Computed values

Formula; Space group; Case; Theory; Remark; Result; expt.
FeSi-type RuSi; P213; -; PET-OMAD-S (machine-learned potential); without LO-TO splitting; highest Γ-point phonon frequency 434 cm^-1; -
half-Heusler ScAuSn; F-43m; -; optB88-vdW; -; average volume per atom 23 Å³ per atom; volume 22.04 Å³/atom (diffraction)
VTaNb2C4; I-4m2; -; r2SCAN; -; ΔHf -0.6 eV per atom; -
KTaO3; Pm-3m; +2.4% biaxial strain in the (001) plane; r2SCAN; -; "ρ 6.707 g/cm^3; average nearest-neighbor distance 2.181 Å; shortest Ta nearest-neighbour distance 1.982 Å; maximum distance from Ta to its first-shell neighbors 2.046 Å; relative change in the (001) interplanar spacing -0.818 %"; unstrained KTaO3 (perovskite type, Pm-3m): density 7.013 g/cm³ (X-ray cell volume)